First-principles data

compound	symmetry	functional	result	experiment
C8H10Mn3N8O10	P21/c, monoclinic	r²SCAN+rVV10	theoretical minimum direct band gap 1.30 eV	-
C11H9NO4	P21	HSE06	theoretical minimum direct band gap 4.06 eV; theoretical Eg (with SOC) 4.06 eV	-
Br2Cs2F4Ru	Fmmm, orthorhombic	HSE06	theoretical minimum direct band gap 2.14 eV	-
NaRbS3Zr	C2/c, monoclinic	HSE06	theoretical minimum direct band gap 2.97 eV; theoretical Eg (with SOC) 2.89 eV	-
CdI2Cl8	C2/c	r²SCAN+rVV10	theoretical minimum direct band gap 2.38 eV; theoretical Eg (with SOC) 2.24 eV	-
ZnInMoO4	Imma	HSE06	theoretical minimum direct band gap 1.84 eV	-
BaBr6Cs2Hg	P21/c, monoclinic	r²SCAN+rVV10	theoretical minimum direct band gap 3.01 eV; theoretical Eg (with SOC) 2.70 eV	-
CaHAsO4·2H2O	Cc, monoclinic	HSE06	theoretical minimum direct band gap 6.34 eV; theoretical Eg (with SOC) 6.33 eV	-
CsLaO2	R-3m, rhombohedral	HSE06	theoretical minimum direct band gap 3.98 eV; theoretical Eg (with SOC) 3.91 eV	-
BaFe2S3	Pm, monoclinic	GW (G₀W₀@r²SCAN)	theoretical minimum direct band gap 1.50 eV; theoretical Eg (with SOC) 1.49 eV; quasi-particle pole strength at the valence band top 0.66; Z(CBM) 0.66	BaFe2S3 (Cmcm): band gap = 0.16 eV (Arrhenius fit of resistivity)
Rb3Pu2ZrSe6	C2/m	HSE06	theoretical minimum direct band gap 0.26 eV	-
AcBrCrO4	C2/m, monoclinic	HSE06	theoretical minimum direct band gap 2.18 eV; theoretical Eg (with SOC) 2.04 eV; theoretical spin-orbit-corrected direct band-gap energy 2.14 eV	-
POF	Pna21	HSE06	theoretical minimum direct band gap 4.77 eV; theoretical Eg (with SOC) 4.77 eV	-
AcH5Mg	Cmcm, orthorhombic	HSE06	theoretical minimum direct band gap 2.77 eV; theoretical Eg (with SOC) 2.72 eV; theoretical spin-orbit-corrected direct band-gap energy 2.77 eV	-
F2I2PbRb2	I4/mmm, tetragonal	HSE06	theoretical minimum direct band gap 3.88 eV; theoretical Eg (with SOC) 2.97 eV; theoretical spin-orbit-corrected direct band-gap energy 2.97 eV	-
C4H26B14N4O26	P-1, triclinic	HSE06	theoretical minimum direct band gap 7.65 eV; theoretical Eg (with SOC) 7.62 eV	-